r2SCAN gives NiAs-type NbS in P63/mmc (-2% uniaxial strain along [1-100]) a length of lattice vector a of 3.255 Å, a lattice constant c of 6.663 Å, a ρ of 6.696 g/cm³, an average nearest-neighbor distance of 2.518 Å, a shortest S–neighbor distance in the first coordination shell of 2.518 Å and a maximum first-shell S–neighbour separation r_max of 2.523 Å. In the lab, unstrained NbS (NiAs type, P63/mmc) shows a = 3.32, c = 6.46 Å (with excess S, X-ray powder diffraction). AM05 gives CuSi2 in No. 225 a softest optical mode frequency at q = 0 (negative if unstable) of 242.7 cm-1. Stillinger-Weber (force field) gives zincblende CdS (-1% isotropic strain within the (110) plane) a strain energy of 2.102 meV/atom and a direction-averaged in-plane stress σip (positive for tension) of -1.371 GPa. optB88-vdW gives NbPS in No. 71 a V/N of 16.7 A^3/atom. In experiments on NbPS (Immm), the volume is 16.08 Å³/atom (diffraction). HSE06 gives Mg2Cd2ZnSe5 in No. 44 a calculated electronic band gap of 2.37 eV. EAM (force field) gives MgZr3 in No. 187 (remark: without LO-TO splitting) a highest-frequency Γ mode without LO–TO splitting of 291 cm-1. LDA gives In2AlGaS4 in No. 121 a softest optical mode frequency at q = 0 (negative if unstable) of -61.08 cm-1. HSE06 gives VSn in No. 166 a calculated electronic band gap of 0.00 eV. PBEsol gives rocksalt AlN a ΔHf of -1.37 eV per atom. Experimentally, AlN (P63mc) has a formation enthalpy of -318 kJ/mol (298.15 K). WC gives Li3H3I2ClBr3 in Cm a calculated electronic band gap of 3.70 eV. vdW-DF2 gives CaAgO2 in No. 12 a V/N of 14.4 A^3/atom. PBEsol predicts that AuPbAs in P3m1 (on the lattice of AuSnAs) has a softest optical mode frequency at q = 0 (negative if unstable) of 88.92 cm-1. r2SCAN predicts that MgSn4SeTe4 in No. 107 has a V/N of 30.4 A^3/atom. HSE06+D3(BJ) predicts that 1T-TiS2 (+2.25% [11-20]/[1-100] shear strain) has a strain energy of 2.027 meV/atom and a shear stress σs of 1.606 GPa. PBEsol on HSE06 bands + SOC gives GeSi5 in No. 119 a 300 K electron mobility averaged over x, y and z of 1359 cm² V⁻¹ s⁻¹, an ab-plane electron mobility μe at T = 300 K of 1485 cm² V⁻¹ s⁻¹, an electron mobility μe at 300 K averaged over directions normal to the stress axis of 1485 cm² V⁻¹ s⁻¹, a μp at 300 K (isotropic average) of 937.5 cm² V⁻¹ s⁻¹, a 300 K ab-plane hole mobility μh of 943.3 cm² V⁻¹ s⁻¹ and a μh,c (300 K) of 926.1 cm² V⁻¹ s⁻¹. mBEEF gives SrCa2P2 in No. 164 a me* of 0.81 m_0. PET-OMAD-S (machine-learned potential) gives Mg3Hg2Se5 in No. 160 (remark: without LO-TO splitting) a highest-frequency Γ mode without LO–TO splitting of 298 cm-1. BEEF-vdW gives LiKMoO4 in No. 82 a softest optical mode frequency at q = 0 (negative if unstable) of 72.17 cm-1. PBEsol predicts that InAl3Sb4 in No. 25 (remark: without LO-TO splitting) has a highest-frequency Γ mode without LO–TO splitting of 324 cm-1. HSEsol predicts that HfNi5 in No. 65 has a calculated electronic band gap of 0.00 eV. HISS gives MgCd5S2Te4 in No. 156 (pressure: 3 GPa) a calculated minimum direct band gap of 1.468 eV. r2SCAN+D3(BJ)-ATM predicts that Sc2CdO4 in No. 160 has a softest optical mode frequency at q = 0 (negative if unstable) of 63.45 cm-1, an average high-frequency dielectric constant of 4.321, a static refractive index n(0) averaged over directions of 2.079 and a ne − no of 0.011. AM05 predicts that MgScZr2 in No. 99 has a ΔHf of -0.01 eV per atom. optB88-vdW gives NiAs-type IrSn (+1% isotropic strain within the (11-20) plane) a V/N of 20.1 A^3/atom. Experimentally, unstrained IrSn (P63/mmc) has a volume of 19.05 Å³/atom (diffraction).